First-principles data

BaBiLaO6Sr (P-1, No. 2) by r2SCAN -> V/N 16.5 Å³/atom
In2S2ScSe2 (C2/m, No. 12), no spin by r2SCAN+rVV10 -> V/N 24.5 Å³/atom
C2DyMo (Pnma, No. 62) by r2SCAN -> V/N 12.9 Å³/atom
Heusler Ag2LiSn by r2SCAN -> V/N 18.1 Å³/atom; vs experimental value: volume = 17.90 Å³/atom (293 K, diffraction)